Simulation summary

Crystal; Symmetry; Case; Method; Remark; Result; measured
MnTe; P63/mmc; -1% biaxial strain in the (0001) plane; r²SCAN; -; maximum local spin moment 4.086 μB; MnTe (P63/mmc): ordered moment = 4.62 μB (for Mn, at 2 K, by neutron diffraction, on a single crystal)
Ni2BaPAs; #99; ferromagnetic; rVV10; -; maximum local spin moment 0.238 μB; -
Na3Ba2VO6; Fddd; -; PBE+U; -; maximum local spin moment 0.000 μB; -
Ti3NbO8; #12; -2.4% (001) biaxial strain; PBE; -; "maximum local spin moment 0.000 μB; energy difference ΔE with respect to the unstrained lattice 11.78 meV atom⁻¹; mean in-plane stress σ_∥ (positive = tensile) -7.022 GPa"; -
La5V2Ru3; I213; -; PBE; -; maximum local spin moment 1.650 μB; -
BiPrTe2Cl2; #99; +1% axial strain along [110] at fixed cross-section; PBE+D3; -; maximum local spin moment 2.132 μB; -
Co3SSe2; #129; -; rev-vdW-DF2; -; maximum local spin moment 0.265 μB; -
D023 Pd3Mn; -; opposite spins on successive (100) layers; PW91; -; maximum local spin moment 3.972 μB; Pd3Mn (tetragonal, I4/mmm): ordered moment = 4.1 μB (for Mn, 77 K)
Sr2LaCr2O7; I4mm; -; PBE+U; -; maximum local spin moment 2.670 μB; -
CrNbO4; I-4m2; +2% biaxial strain in the (001) plane; revTPSS; -; maximum local spin moment 2.797 μB; -
AlRuBi2O6; #123; -; SCAN; doubtful; maximum local spin moment 0.000 μB; -
rhombohedral chromic sulfide; -; -; PW91; -; maximum local spin moment 2.497 μB; ordered moment = 1.36 μB (β, for Cr, 4.2 K, Cr II site)
Co9Ca3Ba2; #160; -; PBE; -; maximum local spin moment 1.570 μB; -
PtMnSr2O6; #123; -; LAK; doubtful; maximum local spin moment 3.109 μB; -
Mn3PbO7; #11; -; r²SCAN; -; maximum local spin moment 3.130 μB; -
Rh2NdAs2; #129; -; PBE; -; maximum local spin moment 3.062 μB; -
Co3Li4OF8; #8; under biaxial strain of +2% in the (100) plane, other dimensions fixed; PBEsol; -; "maximum local spin moment 2.544 μB; energy difference ΔE with respect to the unstrained lattice 4.670 meV atom⁻¹; mean in-plane stress σ_∥ (positive = tensile) 3.833 GPa"; -
SnCrBiO5; #12; -; r²SCAN; -; maximum local spin moment 0.970 μB; -
Zr2CoNaCl11; #12; -; PBEsol; -; maximum local spin moment 2.425 μB; -
Fe3InO6; #146; -; r²SCAN; -; maximum local spin moment 4.010 μB; -
Os2Cr4B; #227; -; PBE; -; maximum local spin moment 0.000 μB; -
NiMnCl4; #65; shear strain of +2.25% between the [001] and [010] directions; PBE; -; "maximum local spin moment 4.170 μB; energy difference ΔE with respect to the unstrained lattice 0.755 meV atom⁻¹; shearing stress (τ) 0.517 GPa"; -
Ni3Li3SiO8; #10; -; PBE+U; -; maximum local spin moment 1.210 μB; -
FeMg3Si2O8; #26; +1% (001) biaxial strain; r²SCAN; -; "maximum local spin moment 3.660 μB; energy difference ΔE with respect to the unstrained lattice 1.734 meV atom⁻¹; mean in-plane stress σ_∥ (positive = tensile) 2.895 GPa"; -
InCr2LiF8; #97; -; LDA+U; -; maximum local spin moment 3.772 μB; -
LiVCl4; I41md; -; PBEsol; -; maximum local spin moment 1.852 μB; -
Co2ZnMgF10; #5; -; r²SCAN; -; maximum local spin moment 3.244 μB; -
calcite-type manganous carbonate; -; -; PBEsol; -; maximum local spin moment 4.124 μB; ordered moment = 5 μB (calcite, for Mn)
VSrNaO4; #62; -; r²SCAN; -; maximum local spin moment 0.000 μB; -
Hf2TiKO6; #38; -; revTPSS; -; maximum local spin moment 0.880 μB; -
CuZn2I6; -; sheet; HSE06; doubtful: the k-mesh, or the interpolation on it, may be too coarse; maximum local spin moment 0.135 μB; -
WV6Mg4O16; #217; -; PBE+U; -; maximum local spin moment 1.920 μB; -